DFT results

[PBEsol] Li3CuI4 (Amm2, orthorhombic): transverse speed of sound in a polycrystal = 1.230 km/s, elastic Debye temperature = 132.7 K
[LDA] cubic LaScO3: computed band gap = 2.76 eV; vs measured: LaScO3 (Pnma): band gap = 6.0 eV (onset of optical conductivity)
[MACE-MPA-0+D3(BJ) (machine-learned potential)] K4NiPdS4 (C2/m, monoclinic), -3.6% biaxial strain in the (001) plane: volume = 21.9 Å³ per atom
[LDA] C3I3N3 (R-3c), at 3 GPa: hole mass (harmonic mean over directions) = 1.415 m_e
[HSE06] Zn2SnGeN4 (Pmn21): lattice constant a = 6.483 Å, lattice constant b = 5.720 Å, lattice constant c = 5.332 Å, density = 6.350 g/cm³, mean distance to the nearest neighbour = 1.929 Å, shortest distance from Zn to its first shell of neighbours = 2.037 Å
[r²SCAN] Au6Al (R-3, rhombohedral), at 5 GPa: density of states within about 0.2 eV of the Fermi level = 0.306 states/eV per atom
[HSE06] FrAgSnCl2F4 (C2, monoclinic), -0.8% biaxial strain in the (001) plane: electron effective mass = 0.57 electron masses
[HSE06+D3] CFN (P4/nmm, tetragonal): volume = 18.1 Å³ per atom
[PBEsol] TaZr2TiN2 (Amm2, orthorhombic): volume = 14.2 Å³ per atom
[r²SCAN] CO2 (P4_2/mnm, tetragonal), started as P41212 (remark: doubtful: it includes the strain energy of another functional's geometry): formation energy = -1.39 eV per atom
[rSCAN] CsCl-type RuSi: density of states within about 0.2 eV of the Fermi level = 0.120 states/eV per atom
[r²SCAN] Sr2Rh2Pt (Immm, orthorhombic), on the lattice of Sr2Rh2Ni: density of states within about 0.2 eV of the Fermi level = 0.775 states/eV per atom